DFT results

| Compound | Space group | Case | Theory | Remark | Result | experiment |
|---|---|---|---|---|---|---|
| LiSnAs | R3̄m | - | r²SCAN+rVV10 | - | volume 21.9 Å³ per atom | - |
| Co4PdS5 | I-4 | - | r2SCAN | - | largest atomic moment 2.02 μB; magnetisation 0.00 T; size of the spin polarisation at Fermi level 0.00 %; lead of parallel spins over the best other order -70 meV per magnetic atom | - |
| Ta₄Nb₂C₅ | C2/m | - | r2SCAN | - | bulk modulus 272 GPa | - |
| hexagonal Laves phase TaFe₂ | - | - | r2SCAN | - | magnetic moment 1.44 μB per atom | - |
| LaSnTaO₆ | P2₁/c | - | r²SCAN+rVV10 | - | calculated band gap 4.39 eV | - |
| Sr₃Co₂O₅Br₂ | Imm2 | element: Co | r²SCAN+U+V (U and V by linear response) | - | largest moment of an atom by r2SCAN+U+V 2.90 μB | - |
| GaAlZrO₅ | P2₁/c | without spin polarization | r²SCAN+U | - | formation energy -3.14 eV per atom | - |
| MnAlBO₅ | P2₁/c | - | r²SCAN+U | - | calculated least direct gap 2.33 eV | - |
| Sn₂Sb₂Te₅ | P3̄m1 | - | r²SCAN+rVV10 | - | magnetic moment 0.00 μB per atom | - |
| ZrNbO3N | P21 | - | r2SCAN | - | shear modulus 103 GPa; Young's modulus 266 GPa | - |
| Sc₂TiAl | I4/mmm | - | r2SCAN | - | magnetic moment 0.00 μB per atom | - |
| La₄SbO₄I | Cmmm | (131) facet | r²SCAN+D4 | - | ionization energy 3.35 eV | - |
| Cs₂Ga₂(O₂)(PO₄)₂ | P1̄ | - | r²SCAN+U | - | volume 17.3 Å³ per atom | - |
| Sr₂HfZn | Pmma | - | r2SCAN | - | formation energy -0.13 eV per atom | - |
| LiSr3MoO6 | C2/c | - | r2SCAN | the magnetic order is undecided | magnetic moment 0.09 μB per atom | - |
| Mn₇Fe₁₆O₃₂ | P1̄ | - | r²SCAN+U | - | formation energy -1.76 eV per atom | - |
| fluorite-type NiSi₂ | - | (111) facet, without spin polarization | r2SCAN | - | work function 4.66 eV | NiSi2 (Fm-3m): work function 5.03 eV |
| RbSn2P2 | R-3m | - | rev-vdW-DF2 | - | volume 27.5 Å³ per atom | - |
| TlCuFe₂Se₂S₂ | P2 | - | r2SCAN | - | formation energy -0.47 eV per atom | - |
| Mg₂Si₃Te₆S₂ | Fmm2 | - | r²SCAN+rVV10 | - | density 3.61 g/cm³; energy above competing phases 110 meV/atom; cohesive energy 3.47 eV/atom | - |
| LiMnAs | P4/nmm | - | r²SCAN+rVV10 | - | magnetic moment 0.00 μB per atom | - |
| La₂TiWS₆ | P1̄ | - | r²SCAN+rVV10 | - | magnetic moment 0.01 μB per atom | - |
| Nd₂EuVSe₆ | Pnn2 | - | r2SCAN | 4f moments left out; the magnetic order is undecided | largest atomic moment 6.63 μB; magnetisation 0.20 T; size of the spin polarisation at Fermi level 58 %; lead of parallel spins over the best other order 0.0 meV per magnetic atom | - |
| PrBi2O4Cl | P4/mmm | (001) surface | r²SCAN+rVV10 | - | surface energy 0.53 J/m² | - |
| Gd3O4 | C2/m | - | r²SCAN+rVV10 | - | magnetic moment 0.00 μB per atom | - |
| BaPd₅Bi₃ | Cmcm | - | r2SCAN | - | bulk modulus 81 GPa | - |
| CaCu₃GeTc₃O₁₂ | R3̄ | - | r²SCAN+U | - | calculated least direct gap 0.99 eV | - |
| Ce₃EuErN₅ | P2₁/m | - | r2SCAN | - | density 8.47 g/cm³; energy above competing phases 15 meV/atom; states at Fermi level 0.76 per eV per atom | - |
| Cs₂Ga₆Ge₃Te₁₄ | P3̄m1 | - | r²SCAN+rVV10 | - | density 5.26 g/cm³; energy above competing phases -42 meV/atom; cohesive energy 3.18 eV/atom | density 5.309 g/cm³ (trigonal, X-ray density) |
| Pd₂CoIn | I4/mmm | - | PBEsol | - | formation energy -0.15 eV per atom | - |
| KFeO₂ | Pna2₁ | - | HSE06 | - | volume 16.2 Å³ per atom | KFeO2 (Pbca): volume 15.55 Å³/atom (diffraction) |
| AgZn₅C₃ | P3̄ | - | r2SCAN | - | density 6.62 g/cm³; energy above competing phases 72 meV/atom; cohesive energy 3.62 eV/atom; states at Fermi level 0.15 per eV per atom | - |